rhombohedral Ga1 In1 O4 Zn1 (No. 160) / MACE-MPA-0 (machine-learned potential) / cell volume per atom 12 Å³ per atom
SnO (Pmn21) / r2SCAN+D3(BJ) / cell volume per atom 19 Å³ per atom [observed: SnO (P4/nmm): volume 18.13 Å³/atom (296 K, diffraction)]